Q: What does MACE-MPA-0 (machine-learned potential) give for TiNbSe₂Te₂ (Pm)?
A: The lowest optical phonon frequency at Γ (imaginary shown as negative) is 74.56 cm⁻¹.

Task: estimate the PBEsol result for VCrB7C (Pm) (+2.25% biaxial strain in the (001) plane, other dimensions held).
Answer: mean nearest-neighbour distance 1.798 Å, shortest center-to-vertex distance in the C coordination polyhedron 1.690 Å and maximum first-shell bond length around carbon 1.818 Å

Q: What does r2SCAN give for bcc indium?
A: The N(E) within ~0.2 eV of E_F is 0.441 states/eV per atom, the average electron speed at the Fermi level is 15.82 10⁵ m/s, the elastic stiffness constant C11 is 37.22 GPa, the elastic stiffness constant C12 is 42.09 GPa and the elastic stiffness constant C44 is 6.50 GPa.

Q: What does PBEsol give for Sc₅Al₃N₈ (R3̄m) (at p = 12 GPa)?
A: The cell volume per atom is 10 Å3/atom.

Q: What does PBE+U give for Fe₂Mn₃O₈ (Cmce)?
A: The cell volume per atom is 11 Å3/atom.

Q: What does WC give for Ta₂Nb₃C₂N₃ (Amm2)?
A: The N(E) within ~0.2 eV of E_F is 0.495 states/eV per atom.

Task: estimate the PBEsol result for Au₃Zn (Pm3̄m).
Answer: lowest optical phonon frequency at Γ (imaginary shown as negative) 69.68 cm⁻¹

Q: What does PET-OMAD-S (machine-learned potential) give for layered perovskite Sr2MoO4 (I4/mmm) (+3% biaxial strain in the (001) plane)?
A: The strain energy is 19.80 meV per atom and the mean in-plane stress σ_∥ (positive = tensile) is 6.938 GPa.

Task: estimate the LAK result for Ba₂HfZrO₆ (Fm3̄m) (at p = 3 GPa).
Answer: conduction-band effective mass 0.53 m₀

Q: What does PBE give for Zn₂SeTe (P3m1) (sheared by +1.5% between the [112̄0] and [11̄00] axes)?
A: The mean nearest-neighbour distance is 2.534 Å, the shortest center-to-vertex distance in the Se coordination polyhedron is 2.486 Å and the maximum first-shell bond length around selenium is 2.556 Å.

Q: What does r2SCAN give for Ba3Zr2TiO9 (P4/mmm)?
A: The cell volume per atom is 14 Å3/atom.

Task: estimate the PET-OMat-S (machine-learned potential) result for Ga₄PAs₃ (P4̄3m).
Answer: cell volume per atom 23 Å3/atom

Task: estimate the PBE result for MnCoPtNi (Pmmm) (+1.5% biaxial strain parallel to (001)).
Answer: maximum first-shell bond length around nickel 2.647 Å and strain along the (001) plane normal -1.356 %

Task: estimate the PBEsol result for BaMoP2O8 (C2/m) (+0.8% biaxial strain in the (001) plane) (remark: doubtful: differences from other cells or methods may come from unequal k-meshes, smearings or other settings).
Answer: largest local magnetic moment (spin contribution) 1.662 Bohr magnetons
Measurements on BaMoP2O8 (C2/m) find an ordered moment of 1.42 μB (for Mo, with a calculated covalent form factor, at 1.5 K, by neutron diffraction, on a powder).

Task: estimate the RPBE result for nickel monoboride (NiB) (P6₃/mmc) (+1% biaxial strain parallel to (0001)).
Answer: calculated bandgap 0.0 eV
Experimentally, unstrained NiB (Cmcm) has a band gap of 0 eV (metallic, no gap).

Q: What does PBE give for MnCoB₈ (P2/m)?
A: The cell volume per atom is 7 Å3/atom.